LiInTe2 [P-3m1] by PBE0+SOC -> V/N 27.0 Å³/atom
HgTe [F-43m], -0.5% uniaxial strain along [110] by PBEsol -> V/N 34.6 Å³/atom; vs measured: unstrained HgTe (F-43m): volume = 33.85 Å³/atom (diffraction)
ZnCuAg2 [P4mm] by OFR2 -> V/N 14.6 Å³/atom
CaY3Pt4Mg2 [C2] by HSE06 -> V/N 21.7 Å³/atom
SnPbSTe [P2_1/m] by r2SCAN -> V/N 29.8 Å³/atom
silver tungsten sulfide [I-42m] by LDA -> V/N 22.3 Å³/atom
Na3PoF [Pm-3m] by PBEsol -> V/N 21.4 Å³/atom
AlNb4C2P [P-6m2] by optB88-vdW -> V/N 14.3 Å³/atom
La2Pd2PBiO2 [P4mm], at 5 GPa by r2SCAN -> V/N 18.7 Å³/atom
Sr3Zn3Bi2AsH3 [R3] by PBEsol -> V/N 20.4 Å³/atom
ZnSr2O2I2 [C2/m] by MACE-MPA-0 (machine-learned potential) -> V/N 25.3 Å³/atom
In3AgLa2 [P3m1], at 4.5 GPa by HISS -> V/N 26.0 Å³/atom
CuZrSi2 [P4/nmm] by optB88-vdW -> V/N 15.8 Å³/atom
MgHg2Se2Te [Immm] by LDA -> V/N 23.2 Å³/atom
Mg4SSe3 [Amm2] by PBEsol -> V/N 25.2 Å³/atom
Y2MgF8 [C2/m], +1.5% uniaxial strain along [010] by PET-OMat-S (machine-learned potential) -> V/N 13.5 Å³/atom